SrSi2 [P4132] was studied in r2SCAN, where its bulk modulus B_0 equals 63 GPa. In experiments on it, the bulk modulus is 50.3 GPa (SrSi2 type).
Within EAM (force field), CsCl-type FeAl is found to have a bulk modulus B_0 of 80 GPa. Experimentally, it has a bulk modulus of 152 GPa.
Within PBE, B2 IrAl is found to have a bulk modulus B_0 of 230 GPa.
In2AsSb [P-4m2] was studied in PBE, where its bulk modulus B_0 equals 42 GPa.
In2ClI [P4/mmm] was studied in PBE, where its bulk modulus B_0 equals 16 GPa.
HfMoN [I-4m2] was studied in PET-OMAD-S (machine-learned potential), where its bulk modulus B_0 equals 217 GPa.
Within r2SCAN, Pd [Fm-3m] is found to have a bulk modulus B_0 of 186 GPa. Experiment gives it a bulk modulus of 182 GPa (293 K).
Ta4CN [P-3] was studied in PET-MAD-S 1.6 (machine-learned potential), where its bulk modulus B_0 equals 252 GPa.
Within PET-OMat-S (machine-learned potential), V4MoCAs4 [P3m1] is found to have a bulk modulus B_0 of 167 GPa.
Within SevenNet-0 (machine-learned potential), In2S2Te [I41md] is found to have a bulk modulus B_0 of 14 GPa.
Rb4GaVF12 [P-3m1] was studied in PET-MAD-S 1.6 (machine-learned potential), where its bulk modulus B_0 equals 21 GPa.
Within PET-OMat-S (machine-learned potential), Mg7PbSe6Te2 [Amm2] is found to have a bulk modulus B_0 of 39 GPa.
LiHgAs3O6 [R3] was studied in PBEsol, where its bulk modulus B_0 equals 23 GPa.
α-Ti [P63/mmc] was studied in GFN1-xTB (tight binding), where its bulk modulus B_0 equals 153 GPa. As measured, it has a bulk modulus of 107.7 GPa (293 K).
Within PET-OMAD-S (machine-learned potential), TaVN2 [P-6] is found to have a bulk modulus B_0 of 282 GPa.
Within PBE+D3(BJ), Cd2AsCl [P3m1] is found to have a bulk modulus B_0 of 31 GPa.
Within PBEsol, MoIrSi [F-43m] is found to have a bulk modulus B_0 of 237 GPa.
rutile HfO2 was studied in SevenNet-0 (machine-learned potential), where its bulk modulus B_0 equals 195 GPa. In experiments on HfO2 (PbCl2 type, Pnma), the bulk modulus is 340 GPa.
Cu was studied in r2SCAN, where its bulk modulus B_0 equals 161 GPa. As measured, it has a bulk modulus of 140 GPa (fcc).
Within MACE-MPA-0 (machine-learned potential), KCo2Ga9 [P6/mmm] is found to have a bulk modulus B_0 of 58 GPa.
Within PBEsol, Ru5Pt3 [P-6m2] is found to have a bulk modulus B_0 of 319 GPa.
Within rev-vdW-DF2, PbHgS2 [R3m] is found to have a bulk modulus B_0 of 39 GPa.
Within PET-OMAD-S (machine-learned potential), InGa2As3 [P3m1] is found to have a bulk modulus B_0 of 59 GPa.
Within SevenNet-l3i5+D3(BJ) (machine-learned potential), wurtzite GaAs is found to have a bulk modulus B_0 of 63 GPa. When GaAs (cubic, F-43m) is measured, the bulk modulus is 75 GPa.